DFT results

Compound & Symmetry & System & Method & Remark & Cell volume per atom [Å3/atom] & measured \\
\hline
Ga$_2$AlAsP$_4$ & Amm2, no. 38 & - & DFT-HSE06 & - & 21 & - \\
Ti$_2$Mo$_2$CN$_3$ & Imm2, no. 44 & - & DFT-r2SCAN & - & 10 & - \\
BaZnOS & P63mc & - & SevenNet-l3i5 (machine-learned potential) & - & 22 & BaZnOS (Cmcm): volume = 19.47 Å³/atom (240 K, diffraction) \\
MnFe$_2$Pt & I4/mmm, no. 139 & - & MACE-MPA-0 (machine-learned potential) & not the ground state; doubtful: it relaxed to a cell whose proportions differ from the given one's by over 8% & 13 & - \\
CdAu$_2$F$_8$ & C2/m, no. 12 & - & rVV10 & - & 15 & CdAu2F8 (P4/mcc): volume = 15.55 Å³/atom (diffraction) \\
LaCoPoO$_6$ & P312, no. 149 & (0001)-plane biaxial strain: +1.5% & PET-MAD-S 1.6 (machine-learned potential) & - & 14 & - \\
ZrRhPdCu & Pmmm, no. 47 & - & DFT-r2SCAN & - & 15 & - \\
hexagonal-diamond Ge & P63/mmc & -1% uniaxial strain along [1-100] & rSCAN & - & 23 & unstrained Ge (Fd-3m): volume = 22.64 Å³/atom (298 K, diffraction) \\
TaZnGaAl & I$\bar{4}$m2, no. 119 & - & DFT-PBEsol & - & 15 & - \\
Bi2Te2O7 & C2/m & +2% uniaxial strain along [100] & PET-MAD-S 1.6+D3(BJ) (machine-learned potential) & - & 16 & - \\
Sc3Cu2Zn3 & P-62m & - & DFT-HSE06 & - & 18 & - \\
rhombohedral perovskite LaAlO$_3$ & - & - & SCAN+rVV10 & - & 11 & volume = 10.85 Å³/atom (diffraction) \\
HfTa2WO10 & P4mm & - & r2SCAN+rVV10 & - & 14 & - \\
YIrRh2C & P4/mmm & - & MS1 & - & 14 & - \\
YNbO$_4$ & P2/c, no. 13 & 5 GPa & DFT-PBEsol & - & 12 & YNbO4 (C2/c) at ambient pressure: volume = 12.36 Å³/atom (diffraction) \\
Ti$_2$V$_2$GeSi & P4mm, no. 99 & - & DFT-PBEsol & - & 14 & - \\
Cu$_3$AsS$_4$ & P$\bar{4}$3m, no. 215 & 0.5 GPa & PBEsol+D3(BJ) & - & 17 & Cu3AsS4 (Pmn21) at ambient pressure: volume = 18.37 Å³/atom (diffraction) \\
In$_5$C$_3$N & P6$_3$mc, no. 186 & - & DFT-PBEsol & - & 16 & - \\
Ga$_3$Al$_2$P$_2$Sb$_3$ & R3m, no. 160 & (0001)-plane biaxial strain: +1% & DFT-r2SCAN & - & 26 & - \\
LiNbO$_2$ & P6$_3$/mmc, no. 194 & -1% [11$\bar{2}$0] uniaxial strain & r2SCAN+D3(BJ)-ATM & - & 9 & unstrained LiNbO2 (P63/mmc): volume = 9.66 Å³/atom (diffraction) \\
Ti$_2$HfIn & Cmmm, no. 65 & - & DFT-HSE06 & - & 20 & - \\
AlBN$_2$ & Cm, no. 8 & - & r2SCAN+rVV10 & - & 9 & - \\
Ca$_2$CdZnSe$_2$S$_2$ & C2, no. 5 & - & r2SCAN+D3(BJ)-ATM & - & 28 & - \\
HgZn3S4 & Cm & at 1 GPa & DFT-PBEsol & - & 20 & - \\